Simulation summary

Calculations on Be₃P₂ (triberyllium diphosphide) [No. 65] (carriers: holes) with HSE06 with spin-orbit coupling where it matters, at 300 K yield a density-of-states mass of the holes in HSE06 of 0.67 mₑ.

With DFT (r2SCAN), we obtain for CoPt₂ [No. 141] a volume of 14.2 Å³ per atom.

With DFT (r2SCAN), we obtain for Na₇SSeY [No. 156] a calculated band gap of 0.00 eV.

Calculations on a (0001)-oriented surface of Ga₅KP₆Sn [No. 156] with DFT (r2SCAN) (remark: may be polar) yield a surface energy of 0.43 J/m².

With DFT (r2SCAN), we obtain for BiLaMgO₆Si [No. 146] a calculated least direct gap of 3.81 eV.

Calculations on GeO₂S₄Si₄ [No. 119] (carriers: both) with PBEsol, with HSE06's band energies yield an acoustic phonons' share of the electrons' resistance, to the nearest 5% of 5 %, an electrons' density-of-states mass on HSE06's bands of 0.80 mₑ, a hole mobility from full matrix elements, along the best axis of 36 cm²/(V s), a hole mobility in the basal plane, where the crystal is tetragonal, trigonal or hexagonal of 36 cm²/(V s), a hole mobility along c, where the crystal is tetragonal, trigonal or hexagonal of 4 cm²/(V s) and a weighted hole mobility, the mobility times the density-of-states mass to the power 3/2 of 47 cm²/(V s).

Calculations on Nb3As2Te2 [R3m] with DFT (r2SCAN) yield a logarithmic mean energy of the phonons that couple in r2SCAN of 14.6 meV, a London penetration depth without defects in r2SCAN of 119 nm, a coherence length without defects in r2SCAN of 82 nm, a spread of the superconducting gap over the Fermi surface in r2SCAN of 65 % and a product of λ and the phonons' mean square energy in r2SCAN of 199 meV².

Calculations on Ga₂Ge₂Ni₂O₉ [No. 165] (temperature: 300) with r²SCAN+U yield a share of the heat-carrying phonons' scattering that is by four-phonon collisions at 300 K by the Boltzmann equation in r2SCAN+U of 5.5 % and a free path beyond which half of the heat is carried at 300 K by the Boltzmann equation in r2SCAN+U of 67.7 nm.

Calculations on OTaTi₂Zr₃ [No. 227] with DFT (r2SCAN) yield a bulk modulus of 141 GPa.

Calculations on GeSi₁₃Ta₃W₄ [No. 5] with r²SCAN+rVV10 yield a bulk modulus of 217 GPa.

With r²SCAN+rVV10, we obtain for P₂S₆Sn [No. 9] a calculated band gap of 2.20 eV. In experiments on P2S6Sn (layered rhombohedral R3), the band gap is 2.3 eV (single crystal, UV-Vis-NIR transmission).

With PBEsol, harmonic, we obtain for cubic titanium monocarbide a lowest optical phonon at Γ (negative if imaginary) by PBEsol of 542 cm⁻¹, a highest phonon at Γ without the LO shift by PBEsol of 542 cm⁻¹, a lowest phonon among the waves that double the cell (negative if imaginary) by PBEsol of 270 cm⁻¹, a most imaginary phonon (negative, or 0 if there is none) by PBEsol of 0 cm⁻¹, a top of the phonon spectrum by PBEsol of 732 cm⁻¹ and a mean phonon frequency by PBEsol of 456 cm⁻¹.

With r²SCAN+rVV10, we obtain for ErOCl [R-3m] a shear modulus of 24 GPa and a Young's modulus of 62 GPa.

With DFT (r2SCAN), we obtain for the (110) surface of LiSbSe2 [Fd-3m] a surface energy of 0.27 J/m².

Calculations on TlF [Fm-3m] with Meep, on r²SCAN with the gap of HSE06 yield a wire-grid extinction ratio at 193 nm of 37.3 dB and a wire-grid transmittance at 193 nm of 29 %.

With r²SCAN+rVV10, we obtain for InNb₄Ti₂Zr [No. 99] a density of 7.48 g/cm³, an energy above competing phases of 37 meV/atom, a cohesive energy of 5.78 eV/atom and a states at Fermi level of 1.19 per eV per atom.